Computed values

r2SCAN+rVV10 gives tetragonal BaTiO3 (100) with a half-Heusler ThNiSn (100) overlayer a work of separation (WoS) of 1.83 J/m^2, a shortest nearest-neighbor distance across the interface of 1.81 Å and an interface dipole Δ of -0.340 eV. r2SCAN+rVV10 predicts that trigonal BaMg2P2 (10-11) with an orthorhombic InPO4 (010) overlayer has a work of separation (WoS) of 0.973 J/m^2, a shortest nearest-neighbor distance across the interface of 1.94 Å and an interface dipole Δ of 2.72 eV. DFT (r2SCAN) predicts that a (11-21)-oriented surface of ZrNiAl in P-62m (non-spin-polarized) has a surface energy γ of 1.98 J/m^2. a dielectric-dependent hybrid + spin-orbit coupling gives the YLuO3/LaScO3 heterojunction (substrate: KNbO3(001)) (remark: this method failed a lab check: barrier for electrons) a conduction-band offset (second layer minus the first layer) of -0.472 eV. r2SCAN+rVV10 with HSE06 band edges predicts that a MoS2/ZrNCl heterobilayer (remark: this method failed a lab check: barrier for holes) has a valence-band offset (bottom layer minus the top layer) of -1.16 eV. r2SCAN+rVV10 gives rhombohedral LaAlO3 (11-20) with a tetragonal Cu2HgGeS4 (110) overlayer, coincidence cell 2 a work of separation (WoS) of 0.839 J/m^2, a shortest nearest-neighbor distance across the interface of 1.87 Å and an interface dipole Δ of 0.119 eV. DFT (r2SCAN) gives a (11-22)-oriented surface of AlB2-type VB2 a surface energy γ of 2.38 J/m^2. r2SCAN+rVV10 with HSE06 band edges predicts that a rhombohedral NaLuS2 (10-11)/rhombohedral NaHF2 (11-20) heterostructure, coincidence cell 3 has a valence-band offset (film minus the substrate) of 4.97 eV and a conduction-band offset (film minus the substrate) of -1.20 eV. r2SCAN+rVV10 with HSE06 band edges predicts that Fm-3m KF(100) on P-31m CaSb2O6(10-12) has a valence-band offset (film minus the substrate) of -1.11 eV and a conduction-band offset (film minus the substrate) of 2.49 eV. r2SCAN+rVV10 predicts that cubic SiGe (110) with a rhombohedral NiS (02-21) overlayer (remark: this method failed a lab check: work of separation) has a work of separation (WoS) of 1.95 J/m^2. r2SCAN+rVV10 predicts that P4/nmm SrTiN2(001) on P-4m2 AlGaAs2(001) [zincblende (100)] has a work of separation (WoS) of 1.35 J/m^2, a shortest nearest-neighbor distance across the interface of 1.92 Å and an interface dipole Δ of -2.74 eV. r2SCAN+rVV10 gives Pm-3m LaMg(100) on P4mm BaTiO3(100) a shortest nearest-neighbor distance across the interface of 2.54 Å and an interface dipole Δ of -1.76 eV. a dielectric-dependent hybrid + spin-orbit coupling predicts that the LaScO3/KNbO3 heterojunction (substrate: GdScO3(001)) (remark: this method failed a lab check: barrier for electrons) has a conduction-band offset (second layer minus the first layer) of -3.27 eV. r2SCAN+rVV10 gives cubic BaNbO3 (100) with a tetragonal YSi2 (001) overlayer a work of separation (WoS) of 2.01 J/m^2, a shortest nearest-neighbor distance across the interface of 2.01 Å and a contact potential difference (CPD) of 2.12 eV. DFT (r2SCAN) gives Y3InO6 in Ia-3 a ρ of 5.47 g/cm3, a decomposition energy ΔEd (compound minus competing phases) of 30 meV/atom and a cohesive energy of the solid of 6.52 eV/atom. r2SCAN+rVV10 predicts that P42/nmc Zn3P2(100) on F-43m InP(110), fit 2 has a work of separation (WoS) of 1.49 J/m^2, a shortest nearest-neighbor distance across the interface of 2.26 Å and an interface dipole Δ of -0.0148 eV. r2SCAN+rVV10 predicts that half-Heusler VFeSb (110) with a cubic SrF2 (110) overlayer has a work of separation (WoS) of 0.823 J/m^2, a shortest nearest-neighbor distance across the interface of 1.99 Å and an interface dipole Δ of -2.04 eV. DFT (r2SCAN) predicts that LaSi2 in P6/mmm has a r²SCAN adhesion energy per unit area on aluminum (111) of 1.01 J/m^2, an interfacial energy with Al(111) (r2SCAN) of 0.65 J/m^2 and a wetting ratio Wad/2γ with Al(111) (r²SCAN) of 0.53. DFT (r2SCAN) gives AuBe5-type ZrNi5 in F-43m a shear modulus of 98 GPa and a Young's modulus of 251 GPa. Experimentally, ZrNi5 (F-43m) has a Young's modulus of 250.2 GPa (polycrystal, film, nanoindentation). r2SCAN+rVV10 predicts that an In2Se3-tet/HfNBr heterobilayer has a binding energy Eb of 12.5 meV/Å^2, a vdW gap width of 3.56 Å and an interface dipole Δ of 0.0569 eV. r2SCAN+rVV10 gives fcc Au (100) with a cubic Ir3Ge7 (100) overlayer a work of separation (WoS) of 2.20 J/m^2, a shortest nearest-neighbor distance across the interface of 2.60 Å and a contact potential difference (CPD) of -0.438 eV. r2SCAN+rVV10 predicts that cubic ZnGa2O4 (100) with a fcc Rh (100) overlayer has a shortest nearest-neighbor distance across the interface of 1.99 Å. r2SCAN+rVV10 with HSE06 band edges gives a cubic AlAs (110)/orthorhombic Sr2Ta2O7 (010) heterostructure a valence-band offset (film minus the substrate) of 3.86 eV and a conduction-band offset (film minus the substrate) of 1.48 eV. DFT (r2SCAN) gives YSi on SiGe(110) an interfacial energy σ of 0.707 J/m^2. r2SCAN+rVV10 with HSE06 band edges gives F-43m ErNiSb(110) on I-42d CuGaSe2(110) (remark: 4f levels left out) a valence-band offset (film minus the substrate) of 0.550 eV and a conduction-band offset (film minus the substrate) of -0.416 eV. r2SCAN+rVV10 with HSE06 band edges gives a cubic AgBr (110)/triclinic Te3SeO8 (001) heterostructure, coincidence cell 2 a valence-band offset (film minus the substrate) of 1.35 eV and a conduction-band offset (film minus the substrate) of -0.624 eV. DFT (r2SCAN) gives NbZr on amorphous HfSiO4 (remark: a learned potential made the glass; this method failed a lab check: effective work function on HfO₂) a metal gate effective work function of 3.92 eV. DFT (r2SCAN) predicts that CoNi2 in Cmcm has a shear modulus of 96 GPa and a Young's modulus of 251 GPa. a dielectric-dependent hybrid + spin-orbit coupling predicts that the PbZr0.5Ti0.5O3/LaScO3 heterojunction (substrate: KNbO3(001)) (remark: this method failed a lab check: barrier for electrons) has a conduction-band offset (second layer minus the first layer) of 2.10 eV. r2SCAN+rVV10 gives P-3m1 PtSe2(0001) on F-43m CdTe(110) (remark: this method failed a lab check: work of separation) a work of separation (WoS) of 0.222 J/m^2. r2SCAN+rVV10 predicts that monoclinic MgWO4 (110) with a rhombohedral BaTiF6 (01-12) overlayer has a work of separation (WoS) of 1.27 J/m^2, a shortest nearest-neighbor distance across the interface of 2.02 Å and an interface dipole Δ of -1.33 eV. r2SCAN+rVV10 predicts that a PbBi2Te4/antimonene heterobilayer (remark: unreliable, as it has next to no gap) has a binding energy Eb of 13.1 meV/Å^2, a vdW gap width of 3.70 Å and an interface dipole Δ of 0.0656 eV.